Within r²SCAN, Cu2GaRhSc4 in R-3m is found to have an E_form of -0.61 eV/atom. Tl2TeCl4Br2 in I4/m was studied in ωB97X, where its computed electronic band gap equals 7.19 eV. A neutral Co vacancy (site 3 of 3) in La2Co3NiSi4 in P-4m2 (30-atom cell, from the pure elements) was studied in GGA-PBEsol, where its formation energy equals 1.65 eV. AgInTeSe in P21 was studied in HSE, where its computed electronic band gap equals 0.63 eV. Within vdW-DF-C09, the (100) surface of RhCu5 in Cmmm (7.3 Å film) (remark: doubtful) is found to have a density of states N(E) averaged over approximately E_F ± 0.2 eV of 0.585 states/eV per atom. Within r²SCAN, In_Al^{0} (site 1 of 2) in ordered In0.5Al0.5Sb in R3m (32-atom simulation cell, with respect to the elemental phases) is found to have a formation energy of 0.01 eV. cupric oxide in P4/nmm was studied in rev-vdW-DF2, where its volume per atom equals 11.8 Å^3/atom. Experiment gives CuO (C2/c) a volume of 10.13 Å³/atom (diffraction). Within HSE, AlGa5PSb5 in P1 is found to have a computed widest gap in the density of states around E_F of 0.302 eV and a computed E_LUMO − E_HOMO of 0.302 eV. Va_S^{0} (site 3 of 5) in ordered Hf0.8Ti0.2S2 in P-3m1 (45-atom simulation cell, with respect to the elemental phases) was studied in rVV10, where its formation energy equals 4.07 eV. the BInSb2(11-20) surface in P3m1 (thickness t = 6.1 Å) was studied in r²SCAN, where its γ_surf equals 0.10 J m⁻². Within mBEEF, Si substituting for Sn in A15 Mo3Sn in Pm-3n (1 in 8) is found to have a density of states N(E) averaged over approximately E_F ± 0.4 eV of 0.548 states/eV per atom. Within TM, S_O in Ba2FeO6Ru in Fm-3m (sublattice concentration 1/24) (remark: not the ground state; doubtful: the cells may be in different spin or electronic states, so their differences needn't come from the stated change) is found to have a total magnetization of the cell of 27.51 μB. Within HSE12, the O12Ti6W(10-11) surface in R-3 (thickness t = 11.3 Å) is found to have a computed electronic band gap of 0.45 eV. Within DFT-LDA, the (10-10) surface of YSc2Pd4In in R-3m (4.0 Å film) (remark: doubtful: it includes the strain energy of another functional's geometry) is found to have a γ_surf of 1.63 J m⁻². the GeNiTa(001) surface in Pnma (thickness t = 10.7 Å) was studied in HSEsol (remark: doubtful: it includes the strain energy of another functional's geometry), where its γ_surf equals 3.02 J m⁻². Within GGA-PBEsol, the GdRbTe4(100) surface in P4/nbm (thickness t = 6.8 Å) is found to have an E_vac − E_VBM of 4.82 eV.